Calculated properties

Task: estimate the r2SCAN meta-GGA result for Co2In3 in P-3m1 (remark: without LO-TO splitting).
Answer: maximum zone-center phonon frequency (no LO-TO splitting) 218 1/cm

Task: estimate the PET-OMat-S (machine-learned potential) result for TiIrZnAl in F-43m (remark: without LO-TO splitting).
Answer: maximum zone-center phonon frequency (no LO-TO splitting) 283 1/cm

Task: estimate the HSE06 hybrid DFT result for Mg2Sc6C in Fm-3m (remark: without LO-TO splitting).
Answer: maximum zone-center phonon frequency (no LO-TO splitting) 487 1/cm

Q: What does DFT (PBEsol) give for TiPd7 in Fm-3m (-1.5% biaxial strain in the (001) plane) (remark: without LO-TO splitting)?
A: The maximum zone-center phonon frequency (no LO-TO splitting) is 249 1/cm.

Task: estimate the r2SCAN meta-GGA result for MgCdSSe in P3m1 (+3% biaxial strain in the (0001) plane, other dimensions held) (remark: without LO-TO splitting).
Answer: maximum zone-center phonon frequency (no LO-TO splitting) 316 1/cm

Task: estimate the GFN1-xTB (tight binding) result for TaTi5C3 in P31m (remark: without LO-TO splitting).
Answer: maximum zone-center phonon frequency (no LO-TO splitting) 606 1/cm

Q: What does DFT (PBEsol) give for ordered Sn0.25Si0.75 in R3m (on the lattice of GeSi3) (remark: without LO-TO splitting)?
A: The maximum zone-center phonon frequency (no LO-TO splitting) is 528 1/cm.

Q: What does DFT (PBEsol) give for Al5C3N in P63mc (+1.5% biaxial strain in the (10-10) plane) (remark: without LO-TO splitting)?
A: The maximum zone-center phonon frequency (no LO-TO splitting) is 831 1/cm.
As measured, unstrained Al5C3N (P63mc) has a highest zone-centre phonon of 855 cm⁻¹ (powder, Raman backscattering).